Computed values

Fe2PI (R-3m)
functional: MACE-MPA-0 (machine-learned potential)
cell volume per atom: 17.4 Å³/atom

Y₅Si₃B (P6₃/mcm, hexagonal)
functional: r2SCAN meta-GGA
cell volume per atom: 22.5 Å³/atom

AgCuAl (P3m1, trigonal), at 3 GPa
functional: EAM (force field)
cell volume per atom: 15.0 Å³/atom

SiO₂ (C2, monoclinic)
functional: DFT (PBE)
cell volume per atom: 17.5 Å³/atom
experiment: SiO2 (P3121): volume = 12.58 Å³/atom (diffraction)

Pd (I4/mmm)
functional: GFN1-xTB (tight binding)
cell volume per atom: 15.8 Å³/atom
experiment: Pd (Fm-3m): volume = 14.75 Å³/atom (diffraction)

HgCd₂S₂Se (P3m1, trigonal)
functional: PET-OMat-S (machine-learned potential)
cell volume per atom: 27.6 Å³/atom

GaAlBN₃ (Cm, monoclinic), at 4 GPa
functional: r²SCAN+D3(BJ)
cell volume per atom: 9.1 Å³/atom

1T-TaSe2 (P-3m1)
functional: PBE+D3(BJ)
cell volume per atom: 21.0 Å³/atom
experiment: TaSe2 (P63/mmc): volume = 21.75 Å³/atom (diffraction)

Mo₇CrN₈ (P3m1, trigonal), under biaxial strain of +2.4% in the (0001) plane
functional: DFT (PBEsol)
cell volume per atom: 9.9 Å³/atom

MoPt₂ (Immm, orthorhombic), under biaxial strain of +1.2% in the (001) plane
functional: MEAM (force field)
cell volume per atom: 15.1 Å³/atom
experiment: unstrained MoPt2 (Immm): volume = 14.77 Å³/atom (diffraction)

Pd₄SiGe₃ (Pm, monoclinic)
functional: DFT (PBE)
cell volume per atom: 16.4 Å³/atom

SnGe₃O₈ (Immm, orthorhombic)
functional: rigid-ion Morse (force field)
cell volume per atom: 10.0 Å³/atom